Calculated properties

We ran PBE+D3(BJ) on the indium gallium zinc oxide InGaZnO4 (R3m, rhombohedral) (+0.5% uniaxial strain along [11-20]) and found that its atomic volume is 12.1 Å^3/atom.
When Ta3W intermetallic (Cmmm, orthorhombic) is calculated with PET-MAD-S 1.6 (machine-learned potential), the atomic volume is 17.5 Å^3/atom.
We ran SevenNet-l3i5 (machine-learned potential) on the lithium niobium osmium sulfide Li2NbOsS6 (R-3, rhombohedral) (at 2 GPa) and found that its atomic volume is 17.4 Å^3/atom.
When PbSnCl4 (R-3m) (-3.6% biaxial strain in the (11-20) plane) is calculated with MACE-MPA-0 (machine-learned potential), the atomic volume is 28.0 Å^3/atom.
As measured, unstrained CdS (P63mc) has a volume of 25.12 Å³/atom (diffraction). We ran PET-MAD-S 1.6+D3(BJ) (machine-learned potential) on wurtzite CdS (+2.4% biaxial strain in the (0001) plane) and found that its atomic volume is 25.5 Å^3/atom.
When ordered Mo0.75W0.25S2 (Imm2, orthorhombic) (+1.5% biaxial strain in the (010) plane) is calculated with GFN1-xTB (tight binding) (remark: doubtful: it relaxed to a cell whose proportions differ from the given one's by over 8%), the atomic volume is 18.0 Å^3/atom.
When the hafnium zirconium niobium oxide Hf2ZrNbO8 (Pmm2, orthorhombic) (+2.4% biaxial strain in the (010) plane) is calculated with DFT-LDA, the atomic volume is 10.8 Å^3/atom.
We ran PET-OMat-S (machine-learned potential) on Be2Zn2SeSTe2 (P3m1) and found that its atomic volume is 22.5 Å^3/atom.
When the lutetium scandium tantalum oxide LuScTa2O8 (P2, monoclinic) (-2.25% biaxial strain in the (001) plane) is calculated with DFT (PBE), the atomic volume is 11.9 Å^3/atom.
When TaSn2S5Se (P3m1, trigonal) is calculated with r²SCAN+D3(BJ), the atomic volume is 22.2 Å^3/atom.
We ran PET-OMat-S (machine-learned potential) on the nickel tin niobium oxide NiSnNb2O8 (C2/m, monoclinic) (-0.5% biaxial strain in the (001) plane) and found that its atomic volume is 14.1 Å^3/atom.
When TiPN3 (Amm2, orthorhombic) is calculated with PET-MAD-S 1.6 (machine-learned potential), the atomic volume is 12.9 Å^3/atom.
In the lab, BiO2 (P21/m) shows a volume of 23.80 Å³/atom (298 K, diffraction). When the bismuth oxide BiO2 (I41/amd, tetragonal) is calculated with r²SCAN+rVV10, the atomic volume is 17.5 Å^3/atom.
When SnGeSi2O8 (Pm, monoclinic) is calculated with DFT (PBE), the atomic volume is 9.6 Å^3/atom.
We ran DFT (PBEsol) on ZrTi2 intermetallic (I4/mmm, tetragonal) and found that its atomic volume is 18.4 Å^3/atom.
When Zr2MoN3 (I4/mmm) is calculated with MACE-MPA-0 (machine-learned potential), the atomic volume is 11.7 Å^3/atom.
When Ge2Sn2S3Se (Pm, monoclinic) (at 2 GPa) is calculated with DFT (PBEsol), the atomic volume is 21.4 Å^3/atom.
We ran r2SCAN meta-GGA on Pb5Hg3S4Se4 (R3m) and found that its atomic volume is 33.3 Å^3/atom.
When the strontium calcium titanium oxide SrCaTi2O6 (I-42m, tetragonal) is calculated with rigid-ion Morse (force field), the atomic volume is 11.7 Å^3/atom.
We ran DFT (PBE) on the zirconium titanium tin sulfide Zr2TiSnS8 (C2/m, monoclinic) (+0.8% biaxial strain in the (100) plane) and found that its atomic volume is 23.6 Å^3/atom.
When Ga3P2As (Imm2, orthorhombic) is calculated with MACE-MPA-0 (machine-learned potential), the atomic volume is 21.7 Å^3/atom.
When ordered Sc0.75In0.25N (C2/m, monoclinic) (C2/m order with 42% unlike pairs) is calculated with DFT (PBEsol), the atomic volume is 11.6 Å^3/atom.
When Cd2ZnSSe2 (Cm) (+2% biaxial strain in the (100) plane) is calculated with Stillinger-Weber (force field), the atomic volume is 25.5 Å^3/atom.
We ran SevenNet-0 (machine-learned potential) on InGaPAs (R3m, rhombohedral) and found that its atomic volume is 25.1 Å^3/atom.